{"compound": "CdGa4Bi4S", "space_group": "Cm", "system": "neutral Bi vacancy (site 3 of 4), 30-atom cell", "method": "SOGGA", "remark": "doubtful", "total magnetization of the cell [μ_B]": 0.230, "largest atomic spin magnetic moment [μ_B]": 0.021}
{"compound": "(110)-oriented PdAgZn2 surface", "space_group": "No. 225", "system": "6.5 Å thin film", "method": "r2SCAN", "γ_surf [J m⁻²]": 1.11}
{"compound": "titanium(I) fluoride", "system": "ultrathin sheet", "method": "r2SCAN+SOC", "mean density of states in a window of roughly ±0.4 eV centred on EF [states/eV per atom]": 0.407}
{"compound": "Ti4SiN2", "space_group": "No. 63", "system": "N_{i}^{×} center, simulation box of 42 atoms", "method": "PBEsol", "mean density of states in a window of roughly ±0.4 eV centred on EF [states/eV per atom]": 0.489}
{"compound": "La2Ir2Ni", "space_group": "Immm", "system": "(100) surface, 4.3 Å film", "method": "r2SCAN", "E_vac − EF [eV]": 2.64}
{"compound": "HfTiCu", "space_group": "No. 107", "method": "r2SCAN", "atomic volume [Å³ per atom]": 16.8}
{"compound": "(110)-oriented Ti3Ir surface", "space_group": "No. 225", "system": "4.4 Å thin film", "method": "PBEsol", "E_vac − EF [eV]": 4.20}
{"compound": "Ga2STe2", "space_group": "No. 44", "method": "M11", "computed widest gap in the density of states around EF [eV]": 6.744, "computed energy gap between occupied and unoccupied states [eV]": 6.744}
{"compound": "Na2Ge3P3", "space_group": "No. 2", "system": "Ca_{Na} center (12-fold site), 1 in every 8 substituted", "method": "HSE06", "remark": "doubtful: the cell isn't fully relaxed", "ΔE_sub [eV]": -0.08}
{"compound": "tricalcium divanadate", "space_group": "No. 12", "method": "LDA", "remark": "doubtful: it includes the strain energy of another functional's geometry", "heat of formation [eV/atom]": -3.24, "lab value": "Ca3V2O8 (R3c): formation enthalpy = -3780 kJ/mol (298 K, thermochemical tables)"}
{"compound": "hexagonal tungstic oxide", "space_group": "No. 191", "system": "Ag_{W} center, Ag doping level: 11.1%", "method": "HSE06", "computed energy gap between occupied and unoccupied states [eV]": 0.000}
{"compound": "L10 CoPt", "space_group": "No. 123", "method": "HSE06", "remark": "doubtful: it relaxed to a cell whose proportions differ from the given one's by over 8%", "mean density of states in a window of roughly ±0.4 eV centred on EF [states/eV per atom]": 0.305, "near-EF spin polarization [%]": -34.22, "largest atomic spin magnetic moment [μ_B]": 2.472, "lab value": "ordered moment = 1.7 μB (for Co, on a powder)"}
{"compound": "barium aluminum niobate", "space_group": "No. 225", "method": "HSE06", "computed widest gap in the density of states around EF [eV]": 4.603, "computed energy gap between occupied and unoccupied states [eV]": 4.603}
{"compound": "Mg3Y3PtCuZn", "space_group": "No. 143", "system": "V_{Y}^{×} center, 27-atom host supercell, chemical potentials taken from the elemental phases", "method": "r2SCAN+SOC", "remark": "doubtful: it includes the strain energy of another functional's geometry", "formation energy E_f [eV]": 2.99}
{"compound": "TaNb3W8", "space_group": "Cm", "method": "PET-OMAD-S (machine-learned potential)", "B0 [GPa]": 245}
{"compound": "(100)-oriented TaCo2Ni surface", "space_group": "No. 119", "system": "3.6 Å thin film", "method": "PBEsol", "average nearest-neighbor distance ⟨dNN⟩ [angstrom]": 2.358, "film thickness (nucleus to nucleus) [angstrom]": 2.038, "separation of the closest pair of atoms [angstrom]": 2.333}